Calculated properties

| Crystal | Space group | System | Theory | Remark | Result | measured |
|---|---|---|---|---|---|---|
| Ir-Pt-Ni compound Ir₂PtNi | I4̄m2 | biaxial ε∥ = +0.75%, (001) plane | GGA-PBEsol | without LO-TO splitting | maximum zone-center phonon frequency (no LO-TO splitting) 224 cm-1 | - |
| magnesium beryllium selenide MgBe₃Se₄ | P6₃mc | - | GGA-PBEsol | - | E_form -0.85 eV/atom | - |
| HgMgSeTe₃Zn₂ | Cm | - | r²SCAN | - | mass per unit volume 5.694 g/cm^3; avg. NN distance rNN 2.594 Å; cell parameter a 8.741 Å; b 8.693 Å; c-axis length 7.643 Å; conventional-cell β 124.8 degrees | - |
| β1-Ni₃Si | - | +4.5% [110]/[001] shear strain | GGA-PBEsol | - | computed band gap 0.00 eV | unstrained Ni3Si (Pm-3m): band gap 0 eV (metallic, no gap) |
| stannite-type Cu₂HgS₄Sn | - | +2% uniaxial strain parallel to [110] | N12 | - | frequency of the lowest Γ-point optical mode (negative values denote imaginary frequencies) 46.76 cm-1 | - |
| In3NbO4 | Imm2 | - | GGA-PBEsol | without LO-TO splitting | maximum zone-center phonon frequency (no LO-TO splitting) 793 cm-1 | - |
| BrCl₅MnTl₂ | I4mm | - | r²SCAN | - | frequency of the lowest Γ-point optical mode (negative values denote imaginary frequencies) 25.08 cm-1 | - |
| cadmium zinc telluride CdZnTe₂ | Pmm2 | biaxial ε∥ = -2%, (001) plane | r²SCAN | - | mean atomic volume 31.3 Å³/atom | - |
| Hf2S3Se | Pm | - | rVV10 | - | frequency of the lowest Γ-point optical mode (negative values denote imaginary frequencies) 53.47 cm-1 | - |
| AgSO3 | P21/m | - | HSEsol | - | incompressibility 63 GPa | - |
| GeSe₆SiZn₂ | R3 | -0.75% uniaxial strain parallel to [0001] | rVV10 | without LO-TO splitting | maximum zone-center phonon frequency (no LO-TO splitting) 320 cm-1 | - |
| Mn-Rh-Al compound MnRh₂Al₃ | P4/mmm | in the unit cell of MnCo₂Al₃ | LDA | - | density of states within about 0.2 eV of the Fermi energy 0.487 states/eV per atom; electron spin polarization in an energy window around EF -63.06 %; largest on-site spin moment 1.372 μ_B | - |
| La-Au-Ga compound La₃AuGa₂ | P4/mmm | biaxial ε∥ = -0.75%, (001) plane | r²SCAN | - | out-of-plane strain normal to (001) 1.027 % | - |
| S₇SeSn₃Ti | R3m | - | r²SCAN | - | E_form -0.70 eV/atom | - |
| Sc-Zr-Al compound ScZr₃Al₂ | P4̄m2 | - | GGA-PBEsol | - | ρ0λ along c 24.87 10⁻¹⁶ Ω m² | - |
| Sr2MgZr3N6 | C2/m | - | mTASK | doubtful | CBM effective mass 0.36 m₀ | - |
| lanthanum chromium cobalt oxide La₂CrCoO₆ | R3̄ | - | HSE06 | - | E_form -2.75 eV/atom | - |
| Ti-Ir-Cu compound TiIr₂Cu | P4/mmm | - | WC | - | density of states within about 0.2 eV of the Fermi energy 0.838 states/eV per atom; mean Fermi speed 2.951 10⁵ m/s | - |
| Ni-Ag-Al compound Ni₂AgAl | Fmmm | - | r²SCAN | - | mean atomic volume 12.7 Å³/atom | - |
| hafnium thorium chloride HfThCl₈ | I4̄m2 | biaxial ε∥ = +1.5%, (110) plane | DD-RSH-CAM | - | computed direct gap Eg,dir 5.923 eV | - |
| BaCdAsH | P4/nmm | - | GGA-PBEsol | - | mass per unit volume 6.140 g/cm^3; avg. NN distance rNN 2.695 Å; cell parameter a 4.412 Å; c-axis length 9.049 Å; average distance from the Cd site to its 4 nearest neighbors 2.775 Å | - |
| Mo-Ru-Ni compound Mo₆RuNi | Pm3̄ | - | GGA-PBEsol | - | mean atomic volume 14.6 Å³/atom | - |
| Sc-Mn-Ni-Rh compound Sc₂Mn₂NiRh₃ | Fmmm | - | r²SCAN | - | mean atomic volume 14.9 Å³/atom | - |
| Al2Si2S3O3 | P1 | - | r2SCAN+D3(BJ)-ATM | - | computed band gap 2.88 eV | - |
| M'-LuO₄Ta | - | biaxial ε∥ = +1.2%, (100) plane | optB88-vdW | - | computed band gap 4.21 eV | - |
| 2H-WS2 | P63/mmc | - | BEEF-vdW | - | mean atomic volume 19.6 Å³/atom | volume 17.68 Å³/atom (diffraction) |
| monoclinic BaCO₃ | - | - | HSE06 | - | computed band gap 6.30 eV | - |
| niobium molybdenum nitride NbMoN | P4/nmm | (001)-plane biaxial strain: +2%, cell clamped out of plane | vdW-DF3-opt2 | - | density of states within about 0.2 eV of the Fermi energy 0.341 states/eV per atom; energy difference ΔE with respect to the unstrained lattice 21.53 meV atom⁻¹; avg. in-plane stress (+ = tension) 13.46 GPa | - |
| BiCl₂ScSe₂ | Cm | - | r2SCAN+D3(BJ) | - | mean atomic volume 27.8 Å³/atom | - |
| SiCl3 | R-3 | at 8 GPa | HSE06+D3 | without LO-TO splitting | maximum zone-center phonon frequency (no LO-TO splitting) 670 cm-1 | - |
| rhombohedral O₃PbZr | R3m | - | PET-OMat-S (machine-learned potential) | - | mean atomic volume 15.0 Å³/atom | O3PbZr (Pbam): volume 14.25 Å³/atom (300 K, diffraction) |
| PbGe3Si | Imm2 | +3% uniaxial strain along [010] | HSE06 | - | computed band gap 0.00 eV | - |